r²SCAN run on ZrTa₃N₆ [P2₁/m], (201̄) surface plane finished: work function = 3.99 eV
optB86b-vdW run on Bi4GeTe7 [P-3m1] finished: net magnetization = 0.00 μB/atom
r²SCAN+rVV10 run on BaPb₂O₂Te [P2₁/m] finished: bulk modulus = 31 GPa
r²SCAN run on Y₃Ni₆Ge₅ [Immm] finished: net magnetization = 0.00 μB/atom
r²SCAN run on Nb₅Mo₃ [P4/mmm] finished: mass density = 9.18 g cm⁻³, formation energy ΔEcp relative to the most competing phases = -1 meV atom⁻¹, cohesive energy per atom = 6.22 eV per atom, density of states at the Fermi energy = 0.70 per eV per atom
r²SCAN run on ZrIrSi [Pnma] finished: formation energy of the most stable exchange antisite pair = 2.56 eV
r²SCAN run on Cu₅Sn₂S₇ [C2] finished: formation enthalpy = -0.44 eV per atom
r²SCAN+rVV10 run on BaGa2GeSe6 [P1], (010) surface (remark: from the mean of two faces 1.1 eV apart) finished: E_vac − E_CBM (semilocal DFT) = 3.76 eV, ionization energy (IE) calculated with a semilocal XC functional = 6.02 eV
HSE run on SrAgP [P6₃/mmc] finished: computed energy gap = 0.88 eV
r²SCAN+rVV10 run on Zr₂Ni₂GaSb [I4̄2d] finished: computed direct band gap = 0.72 eV
HSE run on MgB₂C₂ [Pnnm] finished: computed direct band gap = 2.59 eV, mass density = 2.53 g cm⁻³, formation energy ΔEcp relative to the most competing phases = 7 meV atom⁻¹
HSE06, as a correction to r²SCAN+rVV10 run on wolframite-type scandium orthotantalate, (010) surface plane finished: ionization energy (HSE06) = 8.27 eV, HSE06 electron affinity of the most stable surface = 2.37 eV
a search for other structures (r²SCAN, from learned potentials' guesses) run on Th₃Co₂Si₃ [Cmcm] finished: energy of the lowest-lying other polymorph found by crystal structure prediction with respect to the given structure = 21 meV atom⁻¹
r²SCAN run on Zr₂CdIn [Cmmm], (021) surface plane (remark: on (021), with the saddle 0.28 eV below the gas) finished: r2SCAN activation energy for NH₃ dissociation from the gas phase = 0.00 eV
HSE run on Zn2Ga2O5 [R3m] finished: computed direct band gap = 3.00 eV
r²SCAN, harmonic run on BeSe [P63/mmc] finished: r2SCAN wavenumber of the lowest Γ-point optical phonon (negative when imaginary) = -226 cm-1, maximum Γ-point phonon frequency ω_max (r²SCAN, no non-analytic term correction) = 514 cm-1, lowest phonon frequency at cell-doubling wave vectors from r2SCAN (negative values denote imaginary modes) = -190 cm-1, r²SCAN minimum phonon frequency (negative if imaginary, otherwise set to 0) = -226 cm-1, ω_max (r2SCAN) = 514 cm-1 [measured: BeSe (F-43m): highest zone-centre phonon = 501 cm⁻¹ (film, Raman scattering)]
r²SCAN run on BiTiRuO₆ [P312], (112̄2) surface plane finished: surface energy γ = 0.73 J/m²
r²SCAN run on Lu2Ru2O7 [Fd-3m], interstitial N (remark: may include the filling of a band) finished: E_bind (single N interstitial) = -2.95 eV
r²SCAN run on Fe₂Co₃Ga [P3̄m1], (011̄2) surface plane finished: work function = 4.79 eV
the study of adsorption in HSE06+D4 (starting from r²SCAN's structures) run on ZrZnGa2 [P4/mmm], (111) surface finished: hydrogen adsorption energy E_ads at the HSE06-D4 level = -0.48 eV
HSE run on CaDy₂Te₄ [P2/m] (remark: 4f levels left out) finished: computed direct band gap = 1.15 eV, computed electronic band gap Eg with SOC included = 0.85 eV
the study of doping limits (r²SCAN, against HSE06's band edges) run on BaZn7O8 [P3m1] finished: n-type pinning energy below the CBM = -0.85 eV, p-type Fermi level limit above Ev = 1.33 eV
r²SCAN run on Ba₂Ga₆O₁₁ [Pnnm], (031) surface plane (remark: may be polar) finished: surface energy γ = 1.33 J/m²
r²SCAN run on Sc6IrO12 [R-3], interstitial O finished: E_bind (single O interstitial) = -1.50 eV, change in cell volume induced by one extra oxygen atom = 9.7 Å^3, Δμ_tot of the cell upon incorporation of a single O atom = 0.00 μ_B
r²SCAN run on Cd₄BeTe₅ [I4̄] finished: bulk modulus = 43 GPa
r²SCAN run on Pt₃₁HfS₃₂ [Imm2], (101) surface plane finished: surface energy γ = 1.11 J/m²
r²SCAN run on Ta₂AuAl₃ [P6₃/mmc], (213̄0) surface plane finished: surface energy γ = 2.01 J/m²
r²SCAN run on ThTaC₂ [Pnma], (103) surface plane finished: work function = 2.96 eV
r²SCAN run on Ba4RuO6 [R-3c] finished: formation enthalpy = -2.46 eV per atom
r²SCAN+rVV10 run on Bi₇HfSb₂₄S₄₈ [Cm] finished: volume per atom = 24.7 A^3/atom
r²SCAN run on Mn₂Fe₂₁B₆ [Fm3̄m] finished: mass density = 7.35 g cm⁻³, formation energy ΔEcp relative to the most competing phases = 52 meV atom⁻¹, cohesive energy per atom = 5.00 eV per atom, density of states at the Fermi energy = 0.69 per eV per atom
r²SCAN run on ThCr2Si2-type LaIr₂Si₂ finished: volume per atom = 17.7 A^3/atom [measured: volume = 17.18 Å³/atom (diffraction)]